First-principles data

CoGaNb (P-62m) / GGA-PBEsol / cell volume per atom: 13.8 A^3/atom
AuLuS3Sn (Cmcm) / r²SCAN / cell volume per atom: 23.6 A^3/atom
Co2Mg3Y4 (P2/m) / r²SCAN / cell volume per atom: 23.9 A^3/atom
Al2CoHf2Ir2Ni (P-4m2), +2% strain applied along the [100] axis / r²SCAN / cell volume per atom: 14.9 A^3/atom
ScTe (P63/mmc), +1% equibiaxial strain in (0001) / r²SCAN / cell volume per atom: 25.6 A^3/atom; vs experiment: unstrained ScTe (P63/mmc): volume = 24.71 Å³/atom (293 K, diffraction)
ScCo2C (P6222), at 5 GPa / GGA-PBEsol / cell volume per atom: 10.9 A^3/atom
Ge3Ta5Ti (R3) / r²SCAN / cell volume per atom: 17.9 A^3/atom
CoNi2RuSi8 (R-3m), P = 9 GPa / HSE / cell volume per atom: 12.6 A^3/atom
B2CaO6Y (R-3) / OFR2 / cell volume per atom: 12.2 A^3/atom
NbCo2Pt (Fm-3m) / TM / cell volume per atom: 13.4 A^3/atom
InNiSn (P4mm), P = 4 GPa / GGA-PBEsol / cell volume per atom: 18.0 A^3/atom
FeMnNi6 (P4/mmm) / PET-OMat-S (machine-learned potential) / cell volume per atom: 11.2 A^3/atom
GePt2Se2Sn (P21), -3% equibiaxial strain in (001) / r²SCAN / cell volume per atom: 19.0 A^3/atom
wolframite InTaO4 (P2/c), -0.5% biaxial strain in the (001) plane / r²SCAN / cell volume per atom: 12.1 A^3/atom; vs experiment: unstrained InTaO4 (P2/c): volume = 11.98 Å³/atom (diffraction)
B6CaCrV (Imm2) / GGA-PBEsol / cell volume per atom: 9.3 A^3/atom
Na2CdBr4 (Cmmm), -0.75% uniaxial strain along [001] / GGA-PBEsol / cell volume per atom: 28.9 A^3/atom